## monoclinic Ta4NbCr3C4 [#6]
SCAN results
calculated VBM–CBM gap: 0.00 eV

## B2 AuZn [#221]
AM05 results
atomic volume: 15.2 Å3/atom
observed: volume 16.23 Å³/atom (diffraction)

## hexagonal Cu2Au [#194], under an applied pressure of 6 GPa
PBEsol results
atomic volume: 13.2 Å3/atom

## CaCdSn [P-62m]
PBE+D3(BJ) results
atomic volume: 26.1 Å3/atom

## SiGe15 [P3m1], +2% biaxial strain in the (0001) plane
SevenNet-l3i5 (machine-learned potential) results
atomic volume: 24.2 Å3/atom

## orthorhombic TiMo2ReS8 [#25], (010)-plane biaxial strain: +0.5%
PBE+D3(BJ) results
unit cell dimension a: 3.202 angstrom
cell length b: 11.66 angstrom
c: 5.551 angstrom
D_calc: 5.468 g/cm^3
mean NN distance: 2.393 angstrom
minimum first-shell distance around Re: 2.387 angstrom

## orthorhombic SbB5N6 [#38]
PET-OMat-S+D3(BJ) (machine-learned potential) results
lowest q = 0 optical phonon frequency ν_opt (minus sign if imaginary): -347.6 cm⁻¹

## hexagonal Co2Al5 [#194], (0001)-plane biaxial strain: +0.8%
MEAM (force field) results
atomic volume: 14.3 Å3/atom
observed: unstrained Co2Al5 (P63/mmc): volume 13.67 Å³/atom (diffraction)

## orthorhombic SnMo3Se2Te6 [#44]
vdW-DF-cx results
DOS within ~0.4 eV of E_F: 0.332 states/eV per atom

## InGaSb2 [F-43m]
PET-MAD-S 1.6 (machine-learned potential) results
VRH shear modulus G: 23.84 GPa
modulus of elasticity (Hill average): 60.55 GPa
highest Γ-point phonon frequency of the simulation cell: 199.6 cm⁻¹
configurational energy (P-4m2 ordering taken as zero): 4.598 meV atom⁻¹
ν_H: 0.270
hardness (Vickers, empirical estimate): 3.600 GPa

## orthorhombic Si4CGe3 [#38], uniaxial [010] strain of -0.8%
PET-OMat-S (machine-learned potential) results
E_strained − E_unstrained: 0.605 meV atom⁻¹
uniaxial tensile stress (negative in compression): -1.338 GPa

## hexagonal Ba3SrNb2O9 [#194], uniaxial [1-100] strain of +0.75%
PBEsol results
remark: doubtful
electron effective mass m*: 1.54 mₑ

## HfGeO4 [P-4m2]
PW91 results
electron effective mass m*: 0.23 mₑ

## orthorhombic InAl2Sb3 [#44]
PBE results
atomic volume: 31.9 Å3/atom

## galena (PbS) [Fm-3m]
LDA results
atomic volume: 24.9 Å3/atom
observed: volume 25.86 Å³/atom (120 K, diffraction)

## Sc2AlBi3 [P-6m2]
vdW-DF-cx results
calculated VBM–CBM gap: 0.00 eV

## monoclinic Hf2TiMoSi4 [#6], (001)-plane biaxial strain: -1%
r2SCAN results
largest Mo–ligand distance in the first coordination shell: 2.744 angstrom
ε_zz (z normal to the (001) plane): 1.042 %

## In3PAs2 [Pmm2], +2% biaxial strain in the (001) plane, other dimensions held
rev-vdW-DF2 results
calculated VBM–CBM gap: 0.00 eV
observed: unstrained In3PAs2 (alloy, F-43m): band gap 0.7 eV (0 K, transmission edge and photoluminescence)

## hexagonal BaYSiH [#187]
PET-OMat-S (machine-learned potential) results
VRH shear modulus G: 19.12 GPa
modulus of elasticity (Hill average): 49.80 GPa
ν_H: 0.302
longitudinal sound speed in the polycrystalline material: 4.007 km/s
transverse wave speed c_T in a polycrystalline solid: 2.134 km/s
θ_D from elastic constants: 242.0 K

## tetragonal Ba3Sn2 [#96], uniaxial [001] strain of -1.5%, laterally clamped
LDA results
hole eff. mass (directional harmonic avg.): 0.785 mₑ
E_strained − E_unstrained: 1.868 meV atom⁻¹
uniaxial tensile stress (negative in compression): -1.004 GPa

## cuprite copper(I) oxide, uniaxial [001] strain of -1.5%
LDA+U results
atomic volume: 12.3 Å3/atom
observed: unstrained Cu2O (Pn-3m): volume 12.97 Å³/atom (diffraction)

## trigonal Ge3Si3N8 [#159], (0001)-plane biaxial strain: +1%
r2SCAN results
electron effective mass m*: 0.36 mₑ

## orthorhombic CoTaSi2 [#47]
PBE results
atomic volume: 13.4 Å3/atom

## cubic Ga4Sb3As [#215]
MACE-MPA-0 (machine-learned potential) results
atomic volume: 28.3 Å3/atom